First-principles data

When inverse perovskite Sr3NSb is calculated with PBE, the calculated energy gap is 0.26 eV. Measurements on Sr3NSb (Pm-3m) find a band gap of 1.15 eV (powder, diffuse reflectance).
When Fe substituting for Zn in MgCd2ZnS4 (space group P3m1) (1 in 4) is calculated with r2SCAN, the maximum atom-resolved spin moment is 3.444 Bohr magnetons.
We ran PBE+D3(BJ) on a bromine-on-selenium substitution (next to 6 Sb) in BiSb3Se3Te3 (space group Cm, no. 8) (1 in every 9 substituted) (remark: doubtful) and found that its net spin magnetisation per cell is 0.030 Bohr magnetons and its maximum atom-resolved spin moment is 0.002 Bohr magnetons.
We ran WC on the (11-20) surface plane of AgIn (space group P-6m2, no. 187) (9.7 Å slab) and found that its calculated energy gap is 0.00 eV.
We ran PET-MAD-S 1.6 (machine-learned potential) on PbTaSi2C2Ge2 (space group P2, no. 3) and found that its G_VRH is 38.53 GPa, its modulus of elasticity (Hill average) is 102.2 GPa, its maximum zone-centre phonon frequency ω_max of the modelled cell is 786.7 cm-1, its VRH Poisson's ratio is 0.327, its polycrystalline longitudinal sound velocity is 4.608 km s⁻¹ and its transverse elastic wave velocity in the polycrystal is 2.339 km s⁻¹.
When Fe3CoNi8 (space group P2/m, no. 10) is calculated with LDA, the N(E) within ~0.4 eV of EF is 0.884 states/eV per atom, the spin polarization P close to the Fermi level is -46.83 % and the maximum atom-resolved spin moment is 2.703 Bohr magnetons.
We ran r2SCAN on a neutral H interstitial in Mg2SSe (space group R3m) (32-atom cell) and found that its largest host-atom relaxation distance is 0.044 angstrom.
We ran optB88-vdW on an arsenic-on-tellurium substitution in Ti3Se4Te2 (space group P-3m1, no. 164) (1 in every 8 substituted) and found that its N(E) within ~0.4 eV of EF is 0.404 states/eV per atom.
We ran PET-OMAD-S (machine-learned potential) on Nb2CN (space group Imm2) and found that its enthalpy of formation is -0.99 eV per atom.
When the (10-10) surface plane of YAgSi (space group P-62m, no. 189) (6.0 Å slab) is calculated with PBE, the workfunction is 2.57 eV.
When a gallium-on-zinc substitution in ordered Zn2Sn0.5Si0.5O4 (space group I-4, no. 82) (1 in every 8 substituted) is calculated with PBEsol, the unit-cell edge length a is 7.163 angstrom, the unit-cell edge length c is 6.779 angstrom, the mean distance between the dopant and its 4 nearest neighbours is 1.879 angstrom and the lattice volume change on a per-atom basis is 0.921 %.
When AlNbO4 (space group Pnc2, no. 30) is calculated with HSE06, the calculated widest band gap in the vicinity of the Fermi level is 4.665 eV and the calculated HOMO-LUMO gap is 4.665 eV.
We ran MACE-MPA-0+D3(BJ) (machine-learned potential) on a neutral Cd vacancy in H2CdO2 (space group P-3m1) (under -1.6% of biaxial strain in the (0001) plane (on the ordered crystal's own axes), 45-atom cell, from the pure elements) and found that its defect formation enthalpy ΔHf is 3.11 eV.
We ran MACE-MPA-0 (machine-learned potential) on a cadmium-on-aluminum substitution in Sc2AlN3 (space group P-3m1, no. 164) (1 in every 4 substituted) and found that its energy of substitution is 4.91 eV.
When the (110) surface plane of Na2PS3 (space group C2/m, no. 12) (16.7 Å slab) is calculated with PBEsol, the surface energy is 0.18 J/m2.
When a neutral Sb vacancy (next to 6 Te) in a sheet of Sb2SeTe2 (35-atom cell) is calculated with PBEsol, the maximum atom-resolved spin moment is 0.063 Bohr magnetons.
We ran r2SCAN on the (110) surface plane of C1b NiMnSb (6.2 Å slab) and found that its workfunction is 4.48 eV.
When the (001) surface of CdO (space group Fm-3m) (9.4 Å film) is calculated with r2SCAN, the ionization potential (IP) is 4.98 eV.
When a freestanding sheet of TiSnSe4 (space group C2/m, no. 12) (layer count 2) is calculated with PBEsol, the workfunction is 5.74 eV.
We ran PET-MAD-S 1.6 (machine-learned potential) on InAlS3 (space group R3c) and found that its average volume per atom is 19.5 Å^3/atom.
We ran LDA on the (11-20) surface of CoPd (space group R-3m) (4.0 Å film) and found that its workfunction is 4.69 eV.
We ran r2SCAN on the (11-20) surface plane of AlBAs2 (space group R3m, no. 160) (7.4 Å slab) and found that its EA is 4.41 eV.
When the (001) surface plane of RhCo (space group C2/m, no. 12) (15.8 Å slab) is calculated with r2SCAN, the N(E) within ~0.2 eV of EF is 0.948 states/eV per atom, the spin polarization P close to the Fermi level is -51.22 % and the maximum atom-resolved spin moment is 2.201 Bohr magnetons.
We ran PBE on the (110) surface plane of CaF2-type NiSi2 (5.8 Å slab) and found that its N(E) within ~0.2 eV of EF is 0.515 states/eV per atom.